Simulation summary

La7ScTi8Sb8O48 (space group P312)
functional: HSE
volume: 13.3 Å³/atom

Al5 As12 Ga4 In3 (space group I$\bar{4}$)
functional: r²SCAN
volume: 24.1 Å³/atom

YMnO3 (space group P63cm)
functional: r2SCAN+U
volume: 12.4 Å³/atom
expt.: volume 12.37 Å³/atom (180 K, diffraction)

Co2 Sb2 Sc1 Ta1 (space group I$\bar{4}$2d)
functional: r²SCAN
volume: 17.7 Å³/atom

TiTa2O6 (space group P42/mnm)
functional: r²SCAN
volume: 11.6 Å³/atom

Bi1 Cu1 O2 (space group P2$_{1}$/m)
functional: r2SCAN+U+rVV10
volume: 15.8 Å³/atom

CsCl-type RuGa
functional: r2SCAN+rVV10
volume: 13.4 Å³/atom
expt.: volume 13.64 Å³/atom (diffraction)

HfV4O12 (space group R3c)
functional: HSE
volume: 16.5 Å³/atom

Bi1 In3 Te2 (space group I4/mmm)
functional: r2SCAN+rVV10
volume: 29.8 Å³/atom

Cd2 Hg1 Rb2 Te4 (space group I222)
functional: r2SCAN+rVV10
volume: 36.1 Å³/atom

half-Heusler MgCuBi (space group F-43m)
functional: r²SCAN
volume: 21.4 Å³/atom

Ca2 Ge1 O6 Ti1 (space group P2$_{1}$/c)
functional: r²SCAN
volume: 10.7 Å³/atom